First-principles data

When CoNi2Al3 (P4/mmm) (+2.25% shear strain between [100] and [001]) is calculated with PBEsol, the mean nearest-neighbour distance is 2.451 Å, the shortest center-to-vertex distance in the Ni coordination polyhedron is 2.457 Å and the distance from nickel to the furthest atom in its first coordination sphere is 2.503 Å.

We ran PET-OMat-S (machine-learned potential) on Sb4ScYb (Amm2) and found that its mean atomic volume is 25.7 A^3/atom.

We ran LDA on BGaNP (P3m1) and found that its mean atomic volume is 12.8 A^3/atom.

We ran LDA on BaO2SeZr (P4/mmm) and found that its enthalpy of formation is -2.75 eV/atom.

When O9SnSr3Ti2 (P-3m1) is calculated with PBE (remark: doubtful: it includes the strain energy of another functional's geometry), the enthalpy of formation is -2.74 eV/atom.

We ran r²SCAN+D3(BJ) on MgCd2SnO4 (Amm2) and found that its me* is 0.38 m_e.

When Co3Fe4Pt (Im-3m) is calculated with EAM (force field), the compression modulus is 219 GPa.

When molybdenum mononitride (C2/m) is calculated with r²SCAN+D3(BJ), the minimum nearest-neighbour distance for Mo is 2.077 Å.

When W3MoTe8 (Pmm2) (-1.5% biaxial strain in the (010) plane) is calculated with PBE (remark: doubtful), the me* is 0.41 m_e.

When CoNi3Si4 (R3) (+6.75% shear, axes [0001] and [11-20]) is calculated with r2SCAN, the calculated Eg is 0.00 eV.

When Co6HfZr2Si6 (C2/m) is calculated with r2SCAN, the average DOS within approximately ±0.4 eV of the Fermi level is 0.491 states/eV per atom.

When MoNb (R-3m) is calculated with LDA, the average DOS within approximately ±0.2 eV of the Fermi level is 0.828 states/eV per atom, the avg. Fermi velocity vF is 6.083 10⁵ m/s and the ΔE relative to Cmm2 is 335.5 meV atom⁻¹.

We ran MACE-MPA-0 (machine-learned potential) on GeSi5N8 (Pm) (+0.8% biaxial strain in the (010) plane) and found that its mean atomic volume is 11.0 A^3/atom.

When strontium lanthanum gallate (I4mm) (biaxial ε∥ = -1.5%, (110) plane) is calculated with vdW-DF-cx (remark: doubtful), the harmonic mean of the directional hole effective masses is 2.148 m_e.

We ran LAK on AgAsCa (P6_3/mmc) (using the SrAgAs cell parameters) and found that its average DOS within approximately ±0.2 eV of the Fermi level is 0.006 states/eV per atom.

We ran PBE on a sheet of WReO6 (remark: without LO-TO splitting) and found that its top zone-centre optical mode is 1036 cm⁻¹.

When θ-CuGa2 (biaxial ε∥ = +1.5%, (001) plane) is calculated with PBEsol, the minimum optical phonon frequency ω_min at the Γ point (imaginary modes negative) is 59.14 cm⁻¹.

When wurtzite GaP (P63mc) (+1.2% uniaxial strain along [11-20]) is calculated with PBE (remark: doubtful), the static k value is 12.6. When unstrained GaP (cubic, F-43m) is measured, the static permittivity is 11.11.

We ran PBEsol on tantalum monophosphide (I4_1md) (uniaxial ε_[100] = -2.4%, ε⊥ = 0) and found that its calculated Eg is 0.00 eV. Measurements on unstrained TaP (I41md) find a band gap of 0 eV (metallic, no gap).

We ran SevenNet-l3i5 (machine-learned potential) on Ag3BrCl5Li3 (P3m1) and found that its enthalpy of formation is -1.12 eV/atom.

We ran PBE on Be6CaCdS8 (P-42m) and found that its enthalpy of formation is -0.94 eV/atom.

We ran LDA on CoNiPd2 (P4/mmm) (biaxial ε∥ = -1.5%, (110) plane) and found that its average DOS within approximately ±0.2 eV of the Fermi level is 1.554 states/eV per atom, its spin polarization around the Fermi energy is -78.59 % and its highest spin moment of any atom is 1.911 Bohr magnetons.

When Sc2LuAlO6 (P-6m2) (-1.5% uniaxial strain along [0001]) is calculated with PBEsol, the mean lateral strain ε_lat is 0.394 %.

When MoW3 (P2/m) is calculated with SevenNet-0 (machine-learned potential), the enthalpy of formation is -0.03 eV/atom.

When Al5C3N (P6_3mc) is calculated with PET-OMat-S (machine-learned potential), the mean atomic volume is 11.5 A^3/atom. In experiments on it, the volume is 11.22 Å³/atom (diffraction).

We ran HSE06@PBE on AlInN2 (Pmc2_1) ((001)-plane biaxial strain: +2.4%, cell clamped out of plane) and found that its calculated Eg (direct) is 2.114 eV. When Al0.5In0.5N (alloy, wurtzite, P63mc) is measured, the optical gap is 2.56 eV (film, sputtered on sapphire, degenerate n-type 10^20-10^21 cm-3, Burstein-Moss shifted).

When a two-dimensional crystal of thallium gallium ditelluride is calculated with PBE (remark: doubtful), the E_vac − E_VBM is 4.67 eV.

When MoSeTe (P-6m2) (+2.4% biaxial strain in the (0001) plane) is calculated with HSE03, the calculated Eg (direct) is 0.540 eV.

When Al2GaInN4 (Aem2) is calculated with LDA (remark: doubtful: it includes the strain energy of another functional's geometry), the enthalpy of formation is -1.09 eV/atom.

When In4N5Y (I4/mmm) is calculated with HSE06, the calculated Eg is 0.78 eV.

We ran PET-OMat-S (machine-learned potential) on Nb2WTaO8 (Pmmm) (remark: doubtful: it relaxed to a cell whose proportions differ from the given one's by over 8%) and found that its minimum optical phonon frequency ω_min at the Γ point (imaginary modes negative) is 28.43 cm⁻¹.

We ran PET-MAD-S 1.6 (machine-learned potential) on N5Nb4Ta (Amm2) (biaxial ε∥ = +1.6%, (001) plane) and found that its mean atomic volume is 11.2 A^3/atom.